Computed values

Compound, Symmetry, System, experiment, Method, Remark, Result
Ga1 Se1, -, two-dimensional crystal, -, DFT-PBE, -, average in-plane Young's modulus Y2D 65.47 N/m
Mo1 S3 Te1 W1, -, two-dimensional crystal, -, WC, doubtful, conduction band minimum below the vacuum level 4.42 eV
La2Co3Cu3, Pmmm, -, -, DFT (LDA), doubtful, formation enthalpy 0.24 eV/atom
Ag2 Ba1 Hf1 Te4, Cmm2, under an applied pressure of 4 GPa, -, DFT-PBE, -, atomic volume 30.8 Å³ per atom
lanarkite-type Pb2MoO5, -, -, -, DFT-PBEsol, without LO-TO splitting, highest-frequency Γ mode without LO–TO splitting 898 cm-1
Bi2 O10 Sb1 Ta1, P4mm, under an applied pressure of 4.5 GPa, -, DFT-PBEsol, -, cell length a 5.430 Å; lattice parameter c 9.199 Å; mass per unit volume 5.392 g/cm3; average nearest-neighbor distance ⟨dNN⟩ 1.930 Å; shortest O–neighbor distance in the first coordination shell 1.792 Å; longest O bond length in the first coordination shell 1.995 Å
Ag2 La1, Imma, -, -, DFT-r2SCAN, -, atomic volume 24.3 Å³ per atom
MgCo7O8, P3m1, +1.5% uniaxial strain along [0001], -, DFT-PBE, not the ground state, atomic volume 11.9 Å³ per atom
O8 Ti2 V1 W1, Pm, -, -, PET-OMat-S (machine-learned potential), -, atomic volume 11.2 Å³ per atom
Pb3Ti2SnO9, Cm, -3% uniaxial strain along [001], -, BLYP, -, theoretical lowest direct bandgap 2.135 eV
wurtzite ZnTe, P63mc, -, "ZnTe (zincblende, F-43m): bulk modulus = 51 GPa", DFT-PBEsol, -, bulk modulus K 50 GPa
Al2 Hf1 N5 Zr2, R-3m, -, -, rSCAN, -, DOS within ~0.2 eV of EF 0.224 states/eV per atom
Br1 N1 Pb2, R-3m, -, -, PET-MAD-S 1.6 (machine-learned potential), -, "elastic stiffness constant C44 29.29 GPa; Poisson's ratio from the Hill-averaged bulk and shear moduli 0.334; longitudinal sound speed in the polycrystalline material 3.085 km/s; speed of sound (shear waves, polycrystal) 1.540 km/s; Debye characteristic temperature from elastic data 178.2 K"
L12 Pd3Fe, Pm-3m, +1.2% biaxial strain in the (001) plane, "unstrained Pd3Fe (ordered AuCu3 type, Pm-3m): ordered moment = 2.73 μB (for Fe)", DFT-PBEsol, -, DOS within ~0.2 eV of EF 0.947 states/eV per atom; average Fermi velocity 2.946 10⁵ m/s; degree of spin polarisation around EF -47.91 %; highest spin moment of any atom 3.255 μB; energy difference ΔE with respect to the unstrained lattice 2.528 meV per atom; mean in-plane stress σ∥ (positive = tensile) 2.430 GPa
Si3 Sn1, P-4m2, same cell size and shape as GeSi3, -, DFT-r2SCAN, -, isotropic shear modulus μ (Hill approximation) 50.98 GPa; VRH Young's modulus 135.1 GPa; elastic stiffness constant C11 208.9 GPa; elastic stiffness constant C12 73.74 GPa; elastic stiffness constant C13 103.8 GPa
Co1 Mn1, Pm-3m, -, -, MACE-MPA-0 (machine-learned potential), -, bulk modulus K 180 GPa
Al1 La1 O3, I4/mcm, -, -, DFT-r2SCAN, doubtful: it includes the strain energy of another functional's geometry, relative energy vs. the Pm-3m polymorph -1.69 meV per atom
Sc4GeAlC2, P-6m2, -1.5% uniaxial strain along [0001], -, DFT (LDA), -, DOS within ~0.2 eV of EF 0.468 states/eV per atom
Ge1 Si1 W1, I4mm, "(001)-plane biaxial strain: +1.5%, cell clamped out of plane", -, LAK, -, DOS within ~0.2 eV of EF 0.084 states/eV per atom; energy difference ΔE with respect to the unstrained lattice 9.926 meV per atom; mean in-plane stress σ∥ (positive = tensile) 7.196 GPa
SnHgSe2, Cm, -, -, PET-OMat-S+D3(BJ) (machine-learned potential), -, wavenumber of the lowest-lying optical phonon at the Brillouin zone centre (negative if imaginary) 35.72 cm-1
Hf3 N5 Zr2, R-3m, -, -, PET-OMat-S (machine-learned potential), without LO-TO splitting, highest-frequency Γ mode without LO–TO splitting 502 cm-1
Al1 Mo2 Re2 Zn1, Cm, under biaxial strain of +1.2% in the (100) plane, -, DFT-PBE, -, DOS within ~0.2 eV of EF 0.577 states/eV per atom; energy difference ΔE with respect to the unstrained lattice 4.167 meV per atom; mean in-plane stress σ∥ (positive = tensile) 3.543 GPa
Fe1 K1 S2, C2, same cell size and shape as KFeSe2, -, DFT-PBEsol, -, total magnetic moment per atom 0.00 μB/atom
Ge1 Si1, P3m1, -, -, MACE-MPA-0 (machine-learned potential), -, atomic volume 21.8 Å³ per atom